Simulation summary

CeNbO4 in C2/c
functional: HSE06
calculated min. direct gap: 2.91 eV
expt.: band gap = 3.25 eV (monoclinic fergusonite, powder, 300 K, diffuse reflectance)

Au2O3 in Fdd2
functional: HSE06
calculated min. direct gap: 2.86 eV

ReGa<sub>2</sub>Sn in P4<sub>2</sub>/mnm
functional: PBE
calculated min. direct gap: 0.36 eV

ordered Cs<sub>0.5</sub>Li<sub>1.5</sub>HgS<sub>2</sub> in Cmme
functional: HSE06
calculated min. direct gap: 2.37 eV

Sr<sub>7</sub>S<sub>2</sub>Br<sub>10</sub> in Pm
functional: HSE06
calculated min. direct gap: 3.61 eV

TlLuO<sub>2</sub> in R-3m
functional: HSE06+D3
calculated min. direct gap: 2.60 eV
bandgap calculated with spin–orbit coupling (SOC): 2.37 eV
density ρ: 10.61 g/cm3
energy relative to the most stable decomposition products: 46 meV per atom

TlFeCrF<sub>6</sub> in Imma
functional: r²SCAN+U
calculated min. direct gap: 2.01 eV

CsLa<sub>2</sub>CuS<sub>4</sub> in Cmcm
functional: HSE06
calculated min. direct gap: 2.00 eV